Computed values

- Tl3Br2I (P-6m2): PET-MAD-S 1.6 (machine-learned potential) (remark: without LO-TO splitting) ω_max(Γ) 105 1/cm
- Ga5N2P2As (R3m): PET-OMAD-S (machine-learned potential) (remark: without LO-TO splitting) ω_max(Γ) 587 1/cm
- InNbP2Br2 (Pm): PBE+D3(BJ) (remark: without LO-TO splitting) ω_max(Γ) 398 1/cm
- W4GaS8 (F-43m): PET-OMat-S (machine-learned potential) (remark: without LO-TO splitting) ω_max(Γ) 428 1/cm
- Si3C2Ge (Imm2): PET-OMAD-S (machine-learned potential) (remark: without LO-TO splitting) ω_max(Γ) 753 1/cm
- FePd (P63/mmc): MACE-MPA-0 (machine-learned potential) (remark: without LO-TO splitting) ω_max(Γ) 226 1/cm
- ordered Sr0.25Ca0.75O (R-3m): SevenNet-l3i5 (machine-learned potential) (remark: without LO-TO splitting) ω_max(Γ) 476 1/cm
- ordered NiGe0.5Si0.5 (P21/m): PET-OMat-S (machine-learned potential) (remark: without LO-TO splitting) ω_max(Γ) 374 1/cm
- ordered Ga0.5Al0.5Sb (Cm): DFT-PBE (remark: without LO-TO splitting) ω_max(Γ) 306 1/cm
- Pb4S2SeTe (R3m): PET-OMAD-S (machine-learned potential) (remark: without LO-TO splitting) ω_max(Γ) 206 1/cm
- AgCuAl (P3m1): EAM (force field) (remark: without LO-TO splitting) ω_max(Γ) 260 1/cm
- In2Ga3P5 (Cm): DFT-PBE (remark: without LO-TO splitting) ω_max(Γ) 355 1/cm
- C (R-3m), 2D sheet, 4-layer-thick film: DFT (LDA) (remark: doubtful; without LO-TO splitting) ω_max(Γ) 1616 1/cm
- CdAl2SnSb4 (Cm): PET-MAD-S 1.6 (machine-learned potential) (remark: without LO-TO splitting) ω_max(Γ) 313 1/cm
- Zn4SSeTe2 (P3m1): DFT-PBEsol (remark: without LO-TO splitting) ω_max(Γ) 310 1/cm
- CaPbF4 (P21/m): PET-MAD-S 1.6 (machine-learned potential) (remark: without LO-TO splitting) ω_max(Γ) 373 1/cm
- PtPdGeSi (Pmn21): SevenNet-l3i5 (machine-learned potential) (remark: without LO-TO splitting) ω_max(Γ) 359 1/cm
- MnFeGaBi (Pmn21): MACE-MPA-0 (machine-learned potential) (remark: without LO-TO splitting) ω_max(Γ) 224 1/cm
- KLaTi2O6 (I-42m): MACE-MPA-0+D3(BJ) (machine-learned potential) (remark: without LO-TO splitting) ω_max(Γ) 810 1/cm
- ordered Pt2Ge0.5Si0.5 (C2/m): PET-OMAD-S (machine-learned potential) (remark: without LO-TO splitting) ω_max(Γ) 367 1/cm
- BiSbSe2Te (R3m): MACE-MPA-0+D3(BJ) (machine-learned potential) (remark: without LO-TO splitting) ω_max(Γ) 189 1/cm; vs expt.: highest zone-centre phonon 186.6 cm⁻¹ (5 K, polarised Raman scattering)
- Cd3Zn2Se4Te (Cm): PET-MAD-S 1.6 (machine-learned potential) (remark: without LO-TO splitting) ω_max(Γ) 206 1/cm
- InAlO3 (R3c): DFT (LDA) (remark: without LO-TO splitting) ω_max(Γ) 695 1/cm
- Zn4S2SeTe (Cm): DFT-PBE (remark: without LO-TO splitting) ω_max(Γ) 295 1/cm
- Co3Pd (Imm2): DFT-PBEsol (remark: without LO-TO splitting) ω_max(Γ) 305 1/cm
- Au5CuSn6 (P-3m1): PET-OMAD-S (machine-learned potential) (remark: without LO-TO splitting) ω_max(Γ) 212 1/cm
- MgCo3O4 (C2/m): rigid-ion Morse (force field) (remark: not the ground state; without LO-TO splitting) ω_max(Γ) 681 1/cm
- Ga3Al2P4As (Cm): DFT-PBEsol (remark: without LO-TO splitting) ω_max(Γ) 435 1/cm
- Li2TaNbO6 (R-3): MACE-MPA-0 (machine-learned potential) (remark: without LO-TO splitting) ω_max(Γ) 883 1/cm
- ordered Sb2Se1.5Te1.5 (C2/m): PET-OMAD-S (machine-learned potential) (remark: without LO-TO splitting) ω_max(Γ) 180 1/cm
- GdRuPdSi2 (I-4m2): DFT-PBE (remark: without LO-TO splitting) ω_max(Γ) 418 1/cm
- HfZr2N3 (P-3m1): DFT-PBEsol (remark: without LO-TO splitting) ω_max(Γ) 531 1/cm